Simulation summary

CuZr intermetallic (space group Cm), biaxially strained by -1.5% in the (010) plane; PBE; cell length a: 6.442 Å; unit-cell edge length b: 8.405 Å; c-axis lattice parameter: 5.279 Å; mass per unit volume: 7.416 g/cm^3; avg. NN distance rNN: 2.656 Å; min. Cu–1NN distance: 2.578 Å; vs lab value: unstrained CuZr (amorphous): density 7.404 g/cm³
ordered Hf₀.₄Zr₀.₆N (space group R3̄m); PBE; cell length a: 3.236 Å; c-axis lattice parameter: 39.64 Å; mass per unit volume: 9.711 g/cm^3; avg. NN distance rNN: 2.276 Å; min. Zr–1NN distance: 2.291 Å; first-shell Zr bond distance (max.): 2.318 Å
AlHf₂VO₈ (aluminum hafnium vanadium oxide) (space group I4̄), biaxially strained by +1.2% in the (001) plane; PBE; cell length a: 4.968 Å; c-axis lattice parameter: 10.38 Å; mass per unit volume: 7.299 g/cm^3; avg. NN distance rNN: 1.859 Å; min. V–1NN distance: 1.757 Å; first-shell V bond distance (max.): 1.757 Å
MnCoF₄ (manganese cobalt fluoride) (space group Cmm2), under uniaxial strain of +0.8% in the [010] direction; PBE; cell length a: 6.835 Å; unit-cell edge length b: 6.890 Å; c-axis lattice parameter: 3.263 Å; mass per unit volume: 4.103 g/cm^3; avg. NN distance rNN: 2.065 Å; min. Mn–1NN distance: 2.118 Å
Cs₃HoBr₆ (cesium holmium bromide) (space group Fm3̄m), under 1.5 GPa pressure; PBEsol; cell length a: 11.80 Å; mass per unit volume: 4.217 g/cm^3; avg. NN distance rNN: 3.050 Å; mean distance d_avg of the 6 nearest atoms from the Ho site: 2.706 Å
ferroelectric sodium nitrite, under uniaxial strain of -1.6% in the [001] direction; PBEsol; cell length a: 3.564 Å; unit-cell edge length b: 5.429 Å; c-axis lattice parameter: 5.433 Å; mass per unit volume: 2.180 g/cm^3; avg. NN distance rNN: 1.568 Å; min. O–1NN distance: 1.266 Å; vs lab value: NaNO2 (Imm2): a = 3.665, b = 5.358, c = 5.67 Å (diffraction, on the paper's own axes); unstrained NaNO2 (β, Imm2): density 2.168 g/cm³ (298 K)
ordered Ge₁.₅Si₁.₅N₄ (space group P6̄), under uniaxial strain of -1% in the [0001] direction; PBEsol; cell length a: 7.851 Å; c-axis lattice parameter: 2.965 Å; mass per unit volume: 4.346 g/cm^3; avg. NN distance rNN: 1.763 Å; min. N–1NN distance: 1.736 Å; first-shell N bond distance (max.): 1.855 Å
AlCu intermetallic (space group R3̄m), under uniaxial strain of +1.2% in the [0001] direction; PBEsol; cell length a: 2.741 Å; c-axis lattice parameter: 12.36 Å; mass per unit volume: 5.609 g/cm^3; avg. NN distance rNN: 2.598 Å; min. Al–1NN distance: 2.598 Å; first-shell Al bond distance (max.): 2.741 Å; vs lab value: unstrained AlCu (η, C2/m): density 5.31 g/cm³
Pb5S3Te2 (space group R-3m), +1.6% biaxial strain in the (0001) plane; PBEsol; cell length a: 4.394 Å; c-axis lattice parameter: 51.95 Å; mass per unit volume: 7.957 g/cm^3; avg. NN distance rNN: 3.030 Å; min. Te–1NN distance: 3.201 Å; first-shell Te bond distance (max.): 3.204 Å
chalcopyrite CGSe, biaxially strained by -1.6% in the (001) plane; PBEsol; cell length a: 5.500 Å; c-axis lattice parameter: 11.33 Å; mass per unit volume: 5.641 g/cm^3; avg. NN distance rNN: 2.391 Å; min. Se–1NN distance: 2.376 Å; first-shell Se bond distance (max.): 2.437 Å; vs lab value: unstrained CuGaSe2 (chalcopyrite, I-42d): a = 5.618, c = 11.01 Å (298 K), density 5.56 g/cm³
GaBi (space group Pm-3m); PBE; cell length a: 3.732 Å; mass per unit volume: 8.905 g/cm^3; avg. NN distance rNN: 3.232 Å; shortest interatomic distance involving Bi: 3.232 Å
PtNi6 (space group C2/m), no spin; PBEsol; cell length a: 10.63 Å; unit-cell edge length b: 2.564 Å; c-axis lattice parameter: 6.091 Å; mass per unit volume: 11.71 g/cm^3; avg. NN distance rNN: 2.441 Å
ordered Ge₀.₅Si₁.₅C₃ (space group Cm), biaxially strained by +1.2% in the (010) plane; r2SCAN; cell length a: 16.56 Å; unit-cell edge length b: 2.758 Å; c-axis lattice parameter: 4.467 Å; mass per unit volume: 3.840 g/cm^3; avg. NN distance rNN: 1.730 Å; min. C–1NN distance: 1.554 Å
MoRu₄ intermetallic (space group P6̄m2), biaxially strained by +2% in the (0001) plane; PBEsol; cell length a: 2.765 Å; c-axis lattice parameter: 21.30 Å; mass per unit volume: 11.79 g/cm^3; avg. NN distance rNN: 2.646 Å; min. Ru–1NN distance: 2.621 Å; first-shell Ru bond distance (max.): 2.765 Å
C₃Si₂Sn (space group I4̄m2), biaxially strained by +2.4% in the (001) plane; PBEsol; cell length a: 3.308 Å; c-axis lattice parameter: 13.55 Å; mass per unit volume: 4.725 g/cm^3; avg. NN distance rNN: 1.968 Å; min. C–1NN distance: 1.928 Å; first-shell C bond distance (max.): 2.147 Å
Ti₂NbAlC₂ (titanium niobium aluminum carbide) (space group P3m1), under 3 GPa pressure; PBE; cell length a: 3.091 Å; c-axis lattice parameter: 18.59 Å; mass per unit volume: 5.175 g/cm^3; avg. NN distance rNN: 2.241 Å; min. Al–1NN distance: 2.846 Å; first-shell Al bond distance (max.): 3.091 Å